First-principles data

Pd8Au in I4/mmm, (100) surface, 12.4 Å film by HSE -> theoretical band gap 0.00 eV
monoclinic SrTa2O6 (010) surface in C2/m, #12, thickness t = 3.9 Å by HSEsol -> theoretical band gap 4.90 eV; vs measured: bulk SrTa2O6 (orthorhombic, Pnma): band gap = 4.4 eV
Hf2Co3Ge, (10-10)-oriented slab, ~9 Å thick, indexed on the ordered crystal's axes, outermost Co replaced by Mn by HISS -> theoretical band gap 0.00 eV
Nb3Br8 in P-3m1, sheet, 2 layers by HSE06+D3(BJ) -> theoretical band gap 0.00 eV; vs measured: bulk Nb3Br8 (layer-dimerized low-temperature phase, R-3m): optical gap = 0.37 eV (single crystal, FTIR transmission spectroscopy)
hexagonal Au3Ag2In (11-20) surface in P-6m2, #187, thickness t = 8.9 Å by r²SCAN+SOC -> theoretical band gap 0.00 eV
monoclinic Hf2CuGe in P21/m, #11 by LDA (VWN) -> theoretical band gap 0.00 eV
tetragonal TiTaNb2N4 (110) surface in P4mm, #99, thickness t = 8.6 Å by GGA-PBEsol -> theoretical band gap 0.00 eV
hexagonal YAu2In (10-10) surface in P63/mmc, #194, thickness t = 12.2 Å by GGA-PBEsol -> theoretical band gap 0.00 eV
orthorhombic LaAlO3 in Imma, #74 by mBJ -> theoretical band gap 4.38 eV; vs measured: LaAlO3 (perovskite): band gap = 5.6 eV (d-state bandgap)
trigonal LaNiO6I in P312, #149 by HSE -> theoretical band gap 4.14 eV
monoclinic La3Au2As4 in C2/m, #12 by HSE -> theoretical band gap 0.00 eV
tetragonal Sc2VAsO8 in I-4m2, #119 by B3LYP -> theoretical band gap 5.10 eV